First-principles data

MACE-MPA-0 (machine-learned potential) predicts that Mg3ZnO4 in P3m1 has a volume of 12.2 A^3/atom. AM05 predicts that Cs2CuSbF6 in P4/mmm (at 2.5 GPa) has a volume of 17.9 A^3/atom. DFT-PBE gives L10 MnNi in P4/mmm (at 6 GPa) (remark: doubtful: the run may have ended in a false, metastable or unconverged electronic or spin state) a volume of 11.2 A^3/atom. Experimentally, MnNi (P4/mmm) at ambient pressure has a volume of 11.89 Å³/atom (diffraction). DFT-PBE predicts that TaNbO5 in Pmn21 (+3% uniaxial strain along [001]) has a volume of 14.4 A^3/atom. SevenNet-0 (machine-learned potential) gives CrFePd6 in I4mm a volume of 14.8 A^3/atom. DFT-PBEsol predicts that w-BN in P63mc ((10-10) biaxial strain, ε = +1.5%) has a volume of 6.0 A^3/atom. As measured, unstrained BN (F-43m) has a volume of 5.91 Å³/atom (diffraction). DFT-r2SCAN predicts that NiAuSn8 in C222 has a volume of 24.1 A^3/atom. DFT-PBEsol gives NiTi2 in Fm-3m a volume of 16.0 A^3/atom. In the lab, NiTi2 (Fd-3m) shows a volume of 14.94 Å³/atom (diffraction). PBE+D3(BJ) predicts that Mo3NbS8 in P-6m2 has a volume of 17.6 A^3/atom. DFT-PBE gives L10 NiFe a volume of 11.4 A^3/atom. When NiFe (P4/mmm) is measured, the volume is 11.49 Å³/atom (diffraction). DFT-PBEsol gives Zr2TiNbC2Si2 in Pmm2 ((010) biaxial strain, ε = -0.8%) a volume of 14.8 A^3/atom. GFN1-xTB (tight binding) predicts that rutile TiO2 in P42/mnm (-1.2% biaxial strain in the (001) plane) has a volume of 9.1 A^3/atom. In the lab, unstrained TiO2 (P42/mnm) shows a volume of 10.41 Å³/atom (diffraction). DFT-PBEsol gives SnSiC2 in P-4m2 ((110) biaxial strain, ε = +3%) a volume of 13.3 A^3/atom. DFT-PBE gives MnAl2O4 spinel in Fd-3m a volume of 10.1 A^3/atom. rev-vdW-DF2 gives Mo4Se3Te5 in P3m1 a volume of 23.5 A^3/atom. DFT-PBE predicts that YVCoAu in Amm2 has a volume of 19.2 A^3/atom.